At the DFT-PBEsol level, ordered Sc$_{0.75}$Al$_{0.25}$N (Cmmm, orthorhombic) (+0.8% biaxial strain in the (001) plane) shows a mean atomic volume of 11 Å3/atom.
According to PET-OMat-S (machine-learned potential), NiCo$_{4}$Rh (P3m1, trigonal) has a mean atomic volume of 12 Å3/atom.
At the DFT-PBEsol level, VGe2Sb (R3m) (+3.6% biaxial strain in the (0001) plane) shows a mean atomic volume of 20 Å3/atom.
At the rigid-ion Morse (force field) level, ordered Mg$_{0.5}$Zn$_{0.5}$O (Pmn2$_{1}$, orthorhombic) (-1% biaxial strain in the (001) plane) shows a mean atomic volume of 12 Å3/atom.
According to SevenNet-0 (machine-learned potential), KBaZrNbO6 (F-43m) has a mean atomic volume of 14 Å3/atom.
According to DFT-PBE, ZnCdMgO$_{3}$ (P3m1, trigonal) (+4.5% uniaxial strain along [0001]) has a mean atomic volume of 14 Å3/atom.
According to DFT-PBE, ordered Cd$_{0.5}$Hg$_{0.5}$InAlO$_{4}$ (Pm, monoclinic) (-1.6% biaxial strain in the (001) plane) has a mean atomic volume of 13 Å3/atom.
At the DFT-PBE level, diamond-cubic Si (at 8 GPa) shows a mean atomic volume of 19 Å3/atom. Experimentally, Si (Fd-3m) at ambient pressure has a volume of 20.02 Å³/atom (diffraction).
According to r²SCAN+rVV10, LiCl (I4/mmm) has a mean atomic volume of 20 Å3/atom. Experiment gives LiCl (Fm-3m) a volume of 17.00 Å³/atom (diffraction).
According to DFT-PBE, Sr2SnZrO6 (Amm2) (at 4 GPa) has a mean atomic volume of 14 Å3/atom.
According to DFT-PBE, ordered PbS$_{0.75}$Se$_{0.25}$ (R$\bar{3}$m, rhombohedral) (at 3 GPa) has a mean atomic volume of 26 Å3/atom.
At the DFT-PBE level, LaYO$_{3}$ (P3m1, trigonal) shows a mean atomic volume of 15 Å3/atom.